First-principles data

When half-Heusler TiNiSi (uniaxially strained by +0.8% along [111]) is calculated with PBEsol, the mean atomic volume is 14.1 Å³/atom. Experiment gives unstrained TiNiSi (Pnma) a volume of 13.19 Å³/atom (diffraction). We ran PBEsol on a two-dimensional structure of Bi1 Sb1 Se1 Te2 (remark: doubtful) and found that its ionization potential is 5.67 eV. When Ga3 In3 S2 Se4 (space group Cm) (uniaxially strained by -1% along [100]) is calculated with LDA, the hole effective mass (harmonic mean over directions) is 0.147 mₑ, the strain energy is 0.263 meV/atom and the stress along the uniaxial loading direction (positive for tension) is -0.351 GPa. When the vanadium molybdenum nitride VMoN₂ (space group P4/mmm) (pressurized to 6 GPa) is calculated with PBEsol, the lattice constant a is 2.957 Å, the unit cell dimension c is 4.163 Å, the crystal density is 7.976 g/cm^3, the ⟨d_NN⟩ is 2.082 Å, the shortest Mo nearest-neighbour distance is 2.082 Å and the longest center-to-vertex distance in the Mo coordination polyhedron is 2.091 Å. We ran MACE-MPA-0 (machine-learned potential) on the strontium aluminum niobium oxide Sr₂AlNbO₆ (space group P4/mmm) and found that its lowest ω_opt(Γ) (< 0 if imaginary) is 55.88 cm⁻¹. We ran PBEsol on Br3 Cs2 I3 Sn2 (space group Cmmm) (uniaxial [100] strain of -1.5%, laterally clamped) and found that its strain energy is 1.444 meV/atom and its stress along the uniaxial loading direction (positive for tension) is -0.751 GPa. We ran LDA on the manganese niobium chloride MnNbCl₆ (space group P3̄1m) and found that its maximum site-projected spin moment is 3.945 μ_B. When Al4 As1 P2 Sb1 (space group Pmm2) (uniaxially strained by -1% along [010]) is calculated with SevenNet-l3i5 (machine-learned potential), the strain energy is 0.649 meV/atom and the stress along the uniaxial loading direction (positive for tension) is -0.874 GPa. We ran PBEsol on a sheet of B2PN (+1.6% uniaxial strain along a shortest lattice vector) and found that its ionization potential is 5.15 eV. We ran r2SCAN on ZrTi2MoSi8 (space group C222) (remark: doubtful: it includes the strain energy of another functional's geometry) and found that its E_f is -0.47 eV/atom. We ran r2SCAN on Mg3WS6 (space group Fm-3m) and found that its electronic DOS in a window of about ±0.2 eV centered on the Fermi energy is 0.446 states/eV per atom. When fcc Pt is calculated with PBEsol, the C44 is 79.98 GPa, the Poisson's ratio from the Hill-averaged bulk and shear moduli is 0.392, the aggregate compressional wave velocity V_P is 4.197 km/s, the transverse sound velocity v_t of the polycrystalline aggregate is 1.769 km/s and the Debye temperature derived from elastic moduli is 241.4 K. When Pt (Fm-3m) is measured, the C44 is 76.5 GPa (single crystal, 300 K), the Poisson's ratio is 0.39 (298 K, annealed), the longitudinal speed of sound is 3.96 km/s (polycrystal, 293 K), the transverse speed of sound is 1730 m/s, or 1.73 km/s (293 K) and the Debye temperature is 225 K (fcc, 298 K).